1. Y$_4$IrAl in F$\bar{4}$3m, no. 216: r2SCAN volume 26 Å³ per atom
2. Y$_3$ScSn$_2$ in Ibam, no. 72: r2SCAN volume 28 Å³ per atom
3. Sr$_3$(BO$_3$)$_2$ in C2/m, no. 12: r2SCAN volume 13 Å³ per atom [expt.: Sr3(BO3)2 (R-3c): volume 13.48 Å³/atom (diffraction)]
4. BaCdPoO in P6$_3$mc, no. 186: r2SCAN+rVV10 volume 29 Å³ per atom
5. Ni2Ge in P63/mmc: r2SCAN volume 12 Å³ per atom
6. TlAg2AlF6 in R-3: r2SCAN volume 15 Å³ per atom
7. Rh$_3$PdGe$_4$ in Pm, no. 6: r2SCAN volume 15 Å³ per atom
8. BaCuNpSe$_3$ in P2$_1$/m, no. 11: r2SCAN+rVV10 volume 27 Å³ per atom